Cu2 O2 Sr1 (I4_1/amd) | evGW@r2SCAN | calculated energy gap 3.27 eV; vs lab value: band gap = 3.3 eV (298 K)
RbBrCl2 (R-3m), -2% biaxial strain in the (0001) plane | rSCAN | CBM effective mass 1.10 m_e
C1 Ge1 Si6 (Amm2) | PET-MAD-S 1.6 (machine-learned potential) | ΔHf 0.22 eV/atom
simple cubic silicon | LDA | calculated energy gap 0.00 eV; vs lab value: Si (diamond cubic, Fd-3m): band gap = 1.12 eV (300 K, absorptance spectroscopy with Tauc analysis)
Ga2SSe2 (R3m) | r2SCAN+D3(BJ) | volumetric mass density 5.296 g/cm^3 | mean nearest-neighbour distance 2.478 Å | a-axis length 3.640 Å | c-axis length 27.00 Å | mean distance between the gallium site and the 6 closest atoms 2.583 Å
Ga3 Ge2 Ni1 Sc3 (P-62m) | r2SCAN | N(E) within ~0.2 eV of EF 0.496 states/eV per atom | GH 55.57 GPa | Young's modulus E in the Hill approximation 140.8 GPa | elastic constant C11 151.8 GPa | elastic constant C12 82.56 GPa | elastic constant C13 61.07 GPa
Al1 Ga2 In1 Sb4 (I-4) | N12-SX | CBM effective mass 0.05 m_e
TaMo4Ni (P3m1) | EAM (force field) | lowest Γ-point phonon frequency excluding acoustic modes (imaginary reported as negative) 23.45 cm-1